Computed values

ordered IrGe0.5Si0.5 in Pmn2_1, #31 | SevenNet-l3i5 (machine-learned potential) | formation enthalpy: -0.51 eV atom⁻¹
TiTaCu6 in Pmm2, +3.6% shear strain between [100] and [001] | DFT (LDA) | electronic density of states near the Fermi level (within about 0.2 eV): 0.496 states/eV per atom
tetragonal lead(II) titanate in P4mm, #99 | DFT-HSE06 | calculated band gap: 3.23 eV
ordered Sn0.5Si1.5GeC in Pm, #6 | PET-MAD-S 1.6 (machine-learned potential) | cell volume per atom: 15.7 Å³/atom
HfWN2 in P-6m2, #187, (0001) biaxial strain, ε = -2.4% | SevenNet-0 (machine-learned potential) | cell volume per atom: 10.0 Å³/atom
beta-iron monoselenide in P4/nmm, #129 | r²SCAN+rVV10 (remark: not the ground state; doubtful; without LO-TO splitting) | ω_max(Γ): 341 cm⁻¹
Li2BiCl5 in I4/m | SevenNet-l3i5+D3(BJ) (machine-learned potential) | formation enthalpy: -1.48 eV atom⁻¹
LaTiTaO6 in P312, #149 | DFT-PBE | formation enthalpy: -3.21 eV atom⁻¹
HfZr2O6 in C2, #5, -1% uniaxial strain parallel to [001] | DFT-PBE | m_e*: 0.64 m_e
Re2SeMoO12 in P4mm, #99 | DFT-PBEsol | formation enthalpy: -1.39 eV atom⁻¹
ordered GaP0.75As0.25 in P3m1, #156 | PW91 | calculated band gap: 0.92 eV; vs expt.: GaP0.75As0.25 (alloy, F-43m): band gap 2.12 eV (300 K, indirect, single-crystal epitaxial film, optical measurement)
AlB2-type scandium diboride | DFT-PBEsol | formation enthalpy: -0.89 eV atom⁻¹; vs expt.: formation enthalpy -307 kJ/mol (298 K, solute-solvent drop calorimetry)
Y2Fe2AlSb in Amm2, #38 | RPBE (remark: doubtful: it includes the strain energy of another functional's geometry) | formation enthalpy: -0.27 eV atom⁻¹
Co3RhAl4 in Im-3m, -2.25% biaxial strain in the (110) plane | DFT-PBE (remark: doubtful) | strain energy per atom: 16.23 meV atom⁻¹
cubic potassium trifluorochromate(II) | DFT (LDA) | electronic density of states near the Fermi level (within about 0.2 eV): 0.185 states/eV per atom | spin polarization near E_F: 100 % | maximum site-projected spin moment: 3.720 Bohr magnetons; vs expt.: KCrF3 (monoclinic perovskite (I112/m), C2/m): ordered moment 3.34 μB (for Cr, 10 K, neutron powder diffraction)
Ge2Si3C3Sn2 in P3m1, +1.5% biaxial strain in the (0001) plane | rev-vdW-DF2 | cell volume per atom: 17.1 Å³/atom
MgH4O2Cl2 in C2/m, #12, [001]–[010] shear strain: +1.12% | DFT-PBE | total (electronic + ionic) dielectric constant: 5.4
GaY2N3 in P3m1, #156 | DFT-HSE06 | calculated band gap: 2.11 eV
HgCd3S3Se in P3m1 | MACE-MPA-0 (machine-learned potential) | cell volume per atom: 27.5 Å³/atom
Al3P2As in P3m1, #156, -1.5% uniaxial strain parallel to [0001] | SevenNet-0 (machine-learned potential) (remark: without LO-TO splitting) | ω_max(Γ): 416 cm⁻¹
ordered Mg0.5Zn0.5O in R-3m, #166, -3% uniaxial strain parallel to [0001] | PET-OMAD-S (machine-learned potential) | strain energy per atom: 7.452 meV atom⁻¹ | uniaxial tensile stress (negative in compression): -8.105 GPa
Li2ReMoO6 in R-3, #148 | PBE+U | electronic density of states near the Fermi level (within about 0.2 eV): 0.450 states/eV per atom
LiInNCl in R3m, #160 | LAK | m_e*: 0.23 m_e
InAlO3 in R32, #155 | DFT-r2SCAN | cell volume per atom: 10.6 Å³/atom